First-principles data

| Formula | Symmetry | Case | experiment | Method | Average volume per atom [A^3/atom] |
|---|---|---|---|---|---|
| CuCrSe$_{2}$ (copper chromium diselenide) | R3m | - | volume = 18.89 Å³/atom (diffraction) | GGA-PBEsol | 18.4 |
| potassium magnesium zinc arsenide (K$_{2}$MgZnAs$_{2}$) | P$\bar{4}$m2 | - | - | GGA-PBEsol | 24.9 |
| CuAl2-type Zr$_{2}$Ni | - | - | volume = 18.32 Å³/atom (diffraction) | rVV10 | 18.8 |
| intermetallic NiCu$_{3}$ | Cmmm | - | - | r2SCAN meta-GGA | 11.1 |
| intermetallic AgCuIn | I4mm | - | - | r2SCAN meta-GGA | 16.8 |
| chalcopyrite copper indium ditelluride | - | - | volume = 29.33 Å³/atom (diffraction) | GGA-PBEsol | 29.6 |
| indium aluminum nitride (In$_{3}$AlN$_{4}$) | Pm | - | - | r2SCAN meta-GGA | 14.2 |
| CuNO$_{3}$ (cuprous nitrate) | R$\bar{3}$c | - | - | vdW-DF2 | 11.1 |
| silver copper gold antimonide (Ag$_{4}$CuAu$_{3}$Sb$_{4}$) | I$\bar{4}$2m | - | - | PET-MAD-S 1.6 (machine-learned potential) | 21.0 |
| LaLuS$_{2}$F$_{2}$ | C2/m | - | - | GGA-PBEsol | 17.3 |
| intermetallic Mo$_{4}$Al | I4/m | - | - | GGA-PBEsol | 15.1 |
| FeN$_{4}$ (iron tetranitride) | P$\bar{1}$ | biaxial ε$_{∥}$ = -3%, (001) plane | - | r2SCAN meta-GGA | 7.1 |
| B3 beryllium monosulfide | - | [110] axis strained uniaxially by -2% | - | PET-OMat-S+D3(BJ) (machine-learned potential) | 13.8 |
| Ti2Ag | I4/mmm | -1% uniaxial strain along [100] | - | HSE06 hybrid DFT | 17.1 |
| bismuth tantalum selenide (BiTaSe$_{4}$) | I4$_{1}$/a | - | - | HSE06 hybrid DFT | 27.4 |
| antifluorite dilithium telluride | - | - | volume = 22.93 Å³/atom (diffraction) | PET-OMat-S (machine-learned potential) | 23.0 |
| Y10PN | P2/m | +1% biaxial strain in the (001) plane | - | r2SCAN meta-GGA | 29.7 |
| intermetallic ScAu$_{4}$Sn | P6/mmm | - | - | GGA-PBEsol | 18.9 |
| LiI (lithium iodide) | P$\bar{3}$m1 | [1$\bar{1}$00] axis strained uniaxially by +1% | unstrained LiI (Fm-3m): volume = 27.00 Å³/atom (diffraction) | HSE06+D3 | 32.6 |
| barium aluminum tungsten oxide (Ba$_{3}$Al$_{2}$WO$_{9}$) | P$\bar{3}$m1 | - | - | GGA-PBEsol | 12.2 |
| intermetallic PdAgZn | I4mm | - | - | GGA-PBEsol | 14.8 |
| Pd5ZnAs | P4/mmm | - | - | AM05 | 15.0 |
| strontium copper oxide (SrCuO$_{2}$) | Cmcm | P = 7.5 GPa | - | r2SCAN meta-GGA | 13.3 |
| Ti3Ni3InGa2 | Amm2 | - | - | HSE06 hybrid DFT | 14.3 |
| intermetallic Zr$_{2}$Tl | I4/mmm | - | - | GGA-PBEsol | 22.1 |
| Ge$_{3}$Si$_{2}$ | Imm2 | - | - | HISS | 21.3 |
| intermetallic ScTa$_{3}$ | P6$_{3}$/mmc | - | - | HSE06 hybrid DFT | 19.8 |
| Ga$_{3}$B$_{2}$As$_{5}$ | I$\bar{4}$m2 | - | - | BLYP | 20.5 |
| NaLi$_{3}$Cl$_{3}$Br | Pm$\bar{3}$m | - | - | MACE-MPA-0+D3(BJ) (machine-learned potential) | 18.5 |
| 3R-WS2 | R3m | +4.5% biaxial strain in the (0001) plane | unstrained WS2 (R3m): volume = 17.74 Å³/atom (diffraction) | r2SCAN+rVV10 | 19.2 |
| In3Ga3Al2P8 | R3m | - | - | PET-OMAD-S (machine-learned potential) | 22.1 |
| YCuOSe | P4/nmm | P = 5 GPa | - | Hartree-Fock | 17.4 |